According to r²SCAN, In₂Te in #42 (remark: doubtful) has a lattice constant b of 12.17 angstrom, a cell parameter along the c axis of 7.147 angstrom and a longest In–X distance (X = first-shell neighbor) of 3.201 angstrom.
At the r²SCAN+D3(BJ) level, CuAgC₈P₆ in #8 (remark: doubtful) shows a lattice constant b of 8.080 angstrom.
In experiments on C2H6Zn (P21/c), b = 7.497 Å (single crystal, 150 K, single-crystal X-ray diffraction, on the paper's own axes). At the r²SCAN+D3(BJ) level, C₂H₆Zn in #14 shows a lattice constant b of 6.680 angstrom, a volumetric mass density of 1.902 g/cc, a ⟨d_NN⟩ of 1.185 angstrom and an angle β between the conventional lattice vectors a and c of 118.9 degrees.
At the r²SCAN level, Ir2PtNiSi4 in Amm2 (remark: doubtful) shows a lattice constant b of 5.940 angstrom.
In experiments on unstrained Pu (γ, orthorhombic, Fddd), the density is 17.19 g/cm³ (phase stable 475-590 K). According to r²SCAN, Pu in #70 (+1.2% biaxial strain parallel to (010)) has a lattice constant b of 5.513 angstrom, a volumetric mass density of 23.15 g/cc, a ⟨d_NN⟩ of 2.398 angstrom, a smallest first-neighbour distance of plutonium of 2.398 angstrom, a longest Pu–X distance (X = first-shell neighbor) of 2.398 angstrom and a (010) out-of-plane strain of -1.120 %.
According to HSE06+D3, C₆H₇IO₃ in #1 (remark: doubtful: two programs disagree under rVV10) has a lattice constant b of 5.897 angstrom.
At the HSE06+D3 level, C₆H₅NO₂ in #2 (remark: doubtful: two programs disagree under rVV10) shows a lattice constant b of 7.143 angstrom and a cell parameter along the c axis of 7.517 angstrom.
According to rVV10, C18H10F2N2O4 in P21/c (at 2 GPa) (remark: doubtful) has a lattice constant b of 3.489 angstrom, a smallest first-neighbour distance of fluorine of 1.374 angstrom and a longest F–X distance (X = first-shell neighbor) of 1.374 angstrom.
According to r²SCAN, Al₄N₂AsSb in #25 (+1% biaxial strain parallel to (100)) has a lattice constant b of 7.389 angstrom and a cell parameter along the c axis of 5.447 angstrom.
According to r²SCAN+D3(BJ), C10H6As4O4 in Fmmm has a lattice constant b of 11.88 angstrom, a cell parameter along the c axis of 18.25 angstrom, a volumetric mass density of 2.302 g/cc and a ⟨d_NN⟩ of 1.272 angstrom.
In experiments on HfTe5 (Cmcm), a = 3.971, b = 14.499, c = 13.729 Å (295 K, powder diffraction, on the paper's own axes). According to r²SCAN+D3(BJ), HfTe₅ in #63 (-3% uniaxial strain parallel to [100]) (remark: doubtful) has a lattice constant b of 14.78 angstrom and a longest Hf–X distance (X = first-shell neighbor) of 2.966 angstrom.
According to rVV10, AlNF in #12 (remark: doubtful) has a lattice constant b of 5.603 angstrom and a cell parameter along the c axis of 9.389 angstrom.